Calculated properties

Pt$_{6}$GeSi$_{2}$ (Cmcm) / PET-OMAD-S (machine-learned potential) / polycrystalline transverse sound velocity: 1.938 km s⁻¹ / Θ$_{D}$ (elastic): 260.1 K
VCo2Pb (Fm-3m) / r²SCAN / polycrystalline transverse sound velocity: 2.042 km s⁻¹ / Θ$_{D}$ (elastic): 284.4 K
Ir$_{7}$Co (I4/mmm) / r²SCAN / polycrystalline transverse sound velocity: 3.217 km s⁻¹ / Θ$_{D}$ (elastic): 441.7 K
SrAgAs (P6$_{3}$/mmc) / HSE06 / polycrystalline transverse sound velocity: 2.391 km s⁻¹ / Θ$_{D}$ (elastic): 269.6 K; vs experiment: Debye temperature = 220 K (single crystal, calorimetric, low-temperature Cp/T fit with T^3 and T^5 terms)
Ti$_{5}$Ir (Cmmm) / GGA-PBEsol / polycrystalline transverse sound velocity: 2.574 km s⁻¹ / Θ$_{D}$ (elastic): 345.3 K
IrRhZnAl (P4$_{2}$22) / PET-OMAD-S (machine-learned potential) / polycrystalline transverse sound velocity: 2.868 km s⁻¹ / Θ$_{D}$ (elastic): 403.1 K
Mn$_{2}$V$_{3}$GaS$_{8}$ (R$\bar{3}$m) / GGA-PBEsol (remark: not the ground state) / polycrystalline transverse sound velocity: 1.595 km s⁻¹ / Θ$_{D}$ (elastic): 206.5 K
Au$_{2}$Cu$_{2}$SnBi (Cmcm) / PET-OMat-S (machine-learned potential) / polycrystalline transverse sound velocity: 1.391 km s⁻¹ / Θ$_{D}$ (elastic): 173.2 K